{"formula": "HfTiMoN3", "sg": "P3m1", "xc": "PET-OMat-S (machine-learned potential)", "Hill shear modulus [GPa]": 87.14, "Hill-averaged Young's modulus [GPa]": 234.4, "elastic stiffness constant C11 [GPa]": 327.7, "elastic stiffness constant C12 [GPa]": 171.5, "elastic stiffness constant C13 [GPa]": 234.9, "elastic stiffness constant C33 [GPa]": 361.6}
{"formula": "monoclinic PtHfS4", "sg": "P2/m", "xc": "LDA (VWN)", "electron effective mass [m_e]": 0.43}
{"formula": "InV4AlO8", "sg": "C2/m", "xc": "PBE+U", "magnetic moment [Bohr magnetons per atom]": 0.00}
{"formula": "wurtzite BP", "case": "at p = 5 GPa", "xc": "DFT-LDA", "remark": "without LO-TO splitting", "highest-frequency Γ mode without LO–TO splitting [cm^-1]": 840, "experiment": "BP (zinc blende, F-43m) at ambient pressure: highest zone-centre phonon = 794 cm⁻¹ (300 K, Raman scattering)"}
{"formula": "ZrS2", "case": "2D sheet, constrained to the ZrSe2 lattice", "xc": "MACE-MPA-0 (machine-learned potential)", "remark": "without LO-TO splitting", "highest-frequency Γ mode without LO–TO splitting [cm^-1]": 287}
{"formula": "hexagonal GaB2N3", "sg": "P-6m2", "xc": "rev-vdW-DF2", "volume per atom [Å^3/atom]": 10.9}
{"formula": "trigonal ordered Sb2Te0.5Se0.5", "sg": "P-3m1", "xc": "SevenNet-0 (machine-learned potential)", "formation energy from the elements [eV per atom]": -0.11}
{"formula": "trigonal Ga2Ti4CN", "sg": "P-3m1", "xc": "SevenNet-0 (machine-learned potential)", "remark": "without LO-TO splitting", "highest-frequency Γ mode without LO–TO splitting [cm^-1]": 560}
{"formula": "monoclinic Co4ZrCaSi4", "sg": "C2/m", "xc": "PW91", "remark": "doubtful: it includes the strain energy of another functional's geometry", "formation energy from the elements [eV per atom]": -0.67}
{"formula": "InAl2GaS6", "sg": "Cm", "xc": "GGA-PBE", "volume per atom [Å^3/atom]": 22.5}
{"formula": "rhombohedral AlCd", "sg": "R-3m", "xc": "GGA-PBE", "remark": "doubtful: it includes the strain energy of another functional's geometry", "E − E(Fd-3m) [meV per atom]": -81.86}
{"formula": "cubic MnLi4F7", "sg": "F-43m", "xc": "SevenNet-0 (machine-learned potential)", "volume per atom [Å^3/atom]": 12.7}
{"formula": "tetragonal Zr3Pb2CaO9", "sg": "P4mm", "case": "biaxial ε_∥ = -1.5%, (001) plane", "xc": "HSE", "calculated band gap [eV]": 3.66}
{"formula": "GeSe", "case": "2D sheet, uniaxial Δa/a_0 = +2.4% at fixed transverse dimensions, with a the shortest lattice vector", "xc": "HSE06@PBE", "CBM depth below vacuum [eV]": 3.32}
{"formula": "Ti2Ge2TeO", "sg": "P4mm", "case": "on the lattice of Zr2Ge2TeO", "xc": "GGA-PBE", "mean distance to the closest neighbouring atom [Å]": 2.615, "mean first-shell distance at the Ti site [Å]": 2.716}
{"formula": "cubic MgO", "sg": "Fm-3m", "xc": "r²SCAN", "Hill shear modulus [GPa]": 138.5, "Hill-averaged Young's modulus [GPa]": 327.1, "Poisson's ratio (Voigt–Reuss–Hill average)": 0.181, "aggregate compressional wave velocity V_P [km s⁻¹]": 9.901, "S-wave velocity of the polycrystalline material [km s⁻¹]": 6.179, "elastic-constant Debye temperature T_D [K]": 966.4, "experiment": "shear modulus = 130.2 GPa (periclase (rocksalt), 298 K, adiabatic), Young's modulus = 310 GPa (ceramic, 298 K), Poisson's ratio = 0.185 (rock salt, 300 K, Hill average of single-crystal constants, ultrasonic pulse), longitudinal speed of sound = 9.7 km/s (periclase, 298 K, isotropic aggregate (VRH)), transverse speed of sound = 6.04 km/s (rock salt, 293 K, Hill average of single-crystal constants, resonance), Debye temperature = 946 K (periclase, single crystal)"}
{"formula": "orthorhombic NbTaNaKO6", "sg": "Pmmm", "case": "-2.4% biaxial strain parallel to (100), zero out-of-plane strain", "xc": "GGA-PBEsol", "E_strained − E_unstrained [meV per atom]": 26.22, "⟨σ_∥⟩ (tension positive) [GPa]": -14.51}
{"formula": "CdI2", "case": "2D sheet", "xc": "GGA-PBEsol", "mean 2D Young's modulus [N/m]": 24.37}
{"formula": "hexagonal MgPtY", "sg": "P-62m", "xc": "DFT-LDA", "volume per atom [Å^3/atom]": 20.2}
{"formula": "monoclinic CoCuLi4O4", "sg": "P2/m", "case": "biaxial ε_∥ = +0.5%, (001) plane", "xc": "GGA-PBE", "maximum local spin moment [μB]": 0.985, "E_strained − E_unstrained [meV per atom]": 0.232, "⟨σ_∥⟩ (tension positive) [GPa]": 1.119}
{"formula": "trigonal AlCuHf2", "sg": "P3m1", "xc": "SevenNet-0 (machine-learned potential)", "softest optical mode frequency at q = 0 (negative if unstable) [cm^-1]": 52.19}
{"formula": "trigonal ScBi2Ag3Se6", "sg": "P-3m1", "xc": "r²SCAN", "volume per atom [Å^3/atom]": 23.9}
{"formula": "orthorhombic Mg2Na4SeS3", "sg": "Fmm2", "xc": "DFT-LDA", "volume per atom [Å^3/atom]": 24.6}
{"formula": "trigonal PtSnSe4", "sg": "P-3m1", "xc": "DFT-LDA", "density of electronic states g(E) within roughly 0.2 eV on either side of the Fermi level [states/eV per atom]": 0.193}